Calculated properties

PET-OMat-S (machine-learned potential) run on BaMg4La intermetallic [No. 216] finished: volume = 30.9 Å³/atom
DFT (r2SCAN) run on MgNi2Cu3 intermetallic [No. 191] finished: volume = 13.0 Å³/atom
DFT-PBEsol run on Sc6CoNi3Zn2 [I4mm], -0.8% biaxial strain in the (001) plane finished: volume = 15.8 Å³/atom
DFT-PBEsol run on F2Fe2OPb2S2 [No. 139], pressure: 4 GPa finished: volume = 14.9 Å³/atom
LAK run on Cd5S2Te3 [No. 119] finished: volume = 32.7 Å³/atom
SevenNet-0 (machine-learned potential) run on AsCo4La2Sb3 [No. 38] finished: volume = 19.9 Å³/atom
PET-OMAD-S (machine-learned potential) run on CaIn2Sn2 intermetallic [No. 164] finished: volume = 28.8 Å³/atom
DFT-PBEsol run on 2H-AlCuO2 finished: volume = 9.9 Å³/atom [measured: volume = 9.99 Å³/atom (diffraction)]